Calculated properties

indium(II) telluride in P6_3/mmc, No. 194 | PBE+D3(BJ) | lowest optical phonon frequency at Γ (imaginary shown as negative) 17.11 1/cm
rock-salt zirconium(III) nitride in Fm-3m, No. 225 | PW91 | bulk modulus 253 GPa [observed: bulk modulus = 216 GPa (single crystal, from measured single-crystal elastic constants)]
ZrNbCN in R3m, No. 160 | GGA-PBEsol | DOS near EF (about ±0.2 eV) 0.326 states/eV per atom | Fermi velocity averaged over the Fermi surface 6.800 10⁵ m/s
ordered Ga0.25Al0.75P0.5As0.5 in P3m1, No. 156 | optB88-vdW | reciprocal of the direction-averaged inverse hole effective mass 0.225 m₀
In2Al2PAs3 in R3m, -0.8% biaxial strain in the (11-20) plane | r²SCAN | perpendicular strain ε⊥ along the (11-20) normal 0.917 %
ordered GaSe0.75S0.25 in P-6m2, No. 187 | PBE+D3(BJ) | E_f -0.59 eV/atom
nickel disilicide in I4/mmm, No. 139 | PET-OMat-S (machine-learned potential) | relative energy (fluorite-type polymorph taken as zero) 356.0 meV atom⁻¹
ordered PbMnP0.5As0.5 in Pmm2, No. 25 | GGA-PBE | volume 21.1 Å³/atom